- Nd3Ga5SiO14 (space group P3, no. 143): r²SCAN (remark: 4f levels left out) calculated smallest direct gap 4.40 eV
- LiGaSe2 (space group I-42d): HSE06 calculated smallest direct gap 3.17 eV [measured: band gap = 3.4 eV (powder, optical band gap)]
- KAlMo2O8 (space group P-3m1): HSE06 calculated smallest direct gap 5.42 eV, bandgap calculated with spin–orbit coupling (SOC) 5.42 eV
- Ba3W2O9 (space group R-3c, no. 167): HSE06 calculated smallest direct gap 5.08 eV
- Al2WO6 (space group P4_2/mnm, no. 136): HSE06 calculated smallest direct gap 3.14 eV, bandgap calculated with spin–orbit coupling (SOC) 3.13 eV, mass density 6.43 g/cm^3, energy above the lowest-energy combination of other phases 42 meV atom⁻¹
- CuMg2InS4 (space group I-42m, no. 121): HSE06 calculated smallest direct gap 2.44 eV
- Ga3SiCN3 (space group Pm, no. 6): HSE06 calculated smallest direct gap 3.85 eV, bandgap calculated with spin–orbit coupling (SOC) 3.84 eV
- Sc2(SO4)(SeO3)2 (space group P2_1/c, no. 14), ISPIN = 1: r2SCAN+rVV10 calculated smallest direct gap 4.77 eV
- orthorhombic perovskite scandium orthoaluminate: r2SCAN0 calculated smallest direct gap 7.97 eV, mass density 4.37 g/cm^3, energy above the lowest-energy combination of other phases 15 meV atom⁻¹ [measured: density = 4.28 g/cm³ (perovskite)]
- LaHBr2 (space group P63/mmc): HSE06 calculated smallest direct gap 4.90 eV
- As2Se2S (space group C2/m, no. 12): HSE06 calculated smallest direct gap 1.28 eV
- gadolinium disulfide (space group P2_1/c, no. 14): HSE06 calculated smallest direct gap 1.89 eV
- BiScTe3 (space group R3m, no. 160): HSE06 calculated smallest direct gap 1.56 eV
- AgIn3Sb2Te2 (space group P-4m2, no. 115): r2SCANh calculated smallest direct gap 0.53 eV, mass density 5.73 g/cm^3, energy above the lowest-energy combination of other phases 7 meV atom⁻¹
- Pr2TiO5 (space group Pnma): HSE06 (remark: 4f levels left out) calculated smallest direct gap 5.26 eV
- Mg2Ge3O8 (space group P6_3mc, no. 186): HSE06 calculated smallest direct gap 4.83 eV
- PbMg2O4 (space group Fd-3m, no. 227): HSE06 calculated smallest direct gap 2.12 eV
- Sr2La2O5 (space group Cmce, no. 64): HSE06 calculated smallest direct gap 4.95 eV, bandgap calculated with spin–orbit coupling (SOC) 4.91 eV
- PdB2O4 (space group I-42d): r2SCAN0 calculated smallest direct gap 4.19 eV, mass density 5.00 g/cm^3, energy above the lowest-energy combination of other phases -56 meV atom⁻¹ [measured: density = 4.92 g/cm³ (CuB2O4 type, single crystal, calculated from lattice parameters, X-ray)]
- Ga5As3S3 (space group Pmm2): HSE06 calculated smallest direct gap 1.75 eV
- Sr3CaN2Cl2 (space group Cm, no. 8): HSE06 calculated smallest direct gap 2.98 eV
- SrCa3O4 (space group Cmmm): HSE06 calculated smallest direct gap 5.09 eV, bandgap calculated with spin–orbit coupling (SOC) 5.04 eV
- γ-YPS: HSE06 calculated smallest direct gap 6.80 eV
- SrYScTe4 (space group P2/m, no. 10): r²SCAN calculated smallest direct gap 0.69 eV
- CaMg2UN4 (space group I4/mmm, no. 139): HSE06 calculated smallest direct gap 2.66 eV
- Sb2SiO5 (space group C2/c, no. 15): HSE06 calculated smallest direct gap 4.62 eV, bandgap calculated with spin–orbit coupling (SOC) 4.59 eV, mass density 5.15 g/cm^3, energy above the lowest-energy combination of other phases 54 meV atom⁻¹
- aluminium monotelluride (space group P6_3/mmc, no. 194): HSE06+D3 calculated smallest direct gap 2.60 eV, mass density 4.36 g/cm^3, energy above the lowest-energy combination of other phases 16 meV atom⁻¹
- Tl2HgSnTe4 (space group I-42m, no. 121): HSE06 calculated smallest direct gap 1.01 eV
- Mg3WN4 (space group Pmn2_1, no. 31): r²SCAN calculated smallest direct gap 4.19 eV
- α-BIBO: HSE06 calculated smallest direct gap 5.85 eV, bandgap calculated with spin–orbit coupling (SOC) 4.85 eV [measured: band gap = 4.55 eV (single crystal)]
- Ba2InOsO6 (space group Fm-3m, no. 225): HSE06 calculated smallest direct gap 2.63 eV
- chalcopyrite copper thiogallate: HSE06 calculated smallest direct gap 2.15 eV, bandgap calculated with spin–orbit coupling (SOC) 2.14 eV [measured: band gap = 2.5 eV (10 K, free-exciton photoluminescence), band gap = 2.4 eV (chalcopyrite, direct)]